{"compound": "Sb2OSeS", "space_group": "C2/m", "method": "HSE06+D3", "remark": "without LO-TO splitting", "maximum zone-center phonon frequency (no LO-TO splitting) [cm^-1]": 633}
{"compound": "ZrSn2O6", "space_group": "Pca2_1", "method": "r²SCAN", "calculated E_gap [eV]": 2.7}
{"compound": "OsMo2Te4", "space_group": "P-1", "system": "temperature: 600, bands: hse06, carriers: holes, doping: 19", "method": "AMSET without the carriers' screening of phonons (r²SCAN's bands fitted to HSE06's, with spin-orbit coupling)", "Fröhlich scattering rate for holes in the pristine material at 600 K [per ps]": 7.1, "Seebeck coefficient calculated with AMSET at 600 K and a hole concentration of 10¹⁹ cm⁻³ [μV/K]": 350}
{"compound": "CaDy2Ta2WN6", "space_group": "Cmcm", "system": "(0 0 1) face", "method": "r²SCAN", "surface formation energy [J/m^2]": 2.1}
{"compound": "LiZr2Ir2CuSn2", "space_group": "R3m", "system": "temperature: 600, bands: hse06, carriers: holes, doping: 19", "method": "perturbation theory (r²SCAN)", "electronic relative permittivity εel provided to AMSET": 20.6}
{"compound": "YZnGa", "space_group": "P6_3mc", "system": "gap: HSE06, wavelength: 365, period: 100, width: 30, height: 150", "method": "r²SCAN, with independent particles", "film refractive index at 365 nm": 2.69, "film k at 365 nm": 2.27}
{"compound": "BiSiTe3", "space_group": "R-3", "method": "HSE06+D3", "magnetic moment per atom [μ_B/atom]": 0.0}
{"compound": "Fe2TiO5", "space_group": "Cmc2_1", "method": "r²SCAN+U", "atomic volume [Å³ per atom]": 11, "measured": "Fe2TiO5 (C2/c): volume 10.43 Å³/atom (diffraction)"}
{"compound": "CdAs2", "space_group": "Aea2", "method": "HSE", "calculated min. direct gap [eV]": 1.53}
{"compound": "KVO3", "space_group": "Pma2", "system": "(0 1 0) face", "method": "r²SCAN", "ionization potential [eV]": 6.6}
{"compound": "Ca2Mo2C3", "space_group": "C2/m", "system": "spin-orbit: if heavy", "method": "r²SCAN", "logarithmic average phonon frequency ω_log in r2SCAN, including any spin-orbit correction [meV]": 30.7, "clean-limit λL (r2SCAN, SOC-corrected where applicable) [nm]": 73, "clean-limit coherence length (r2SCAN, with any SOC correction) [nm]": 486, "electron–phonon coupling constant times mean square phonon energy (r2SCAN, including any spin–orbit correction) [meV²]": 818}
{"compound": "Zn3BeSe4", "space_group": "P-43m", "method": "r²SCAN, from the elastic constants", "polycrystalline longitudinal sound velocity [km s⁻¹]": 4.75, "transverse elastic wave velocity vt of the polycrystalline material [km s⁻¹]": 2.61, "elastic Debye temperature [K]": 310}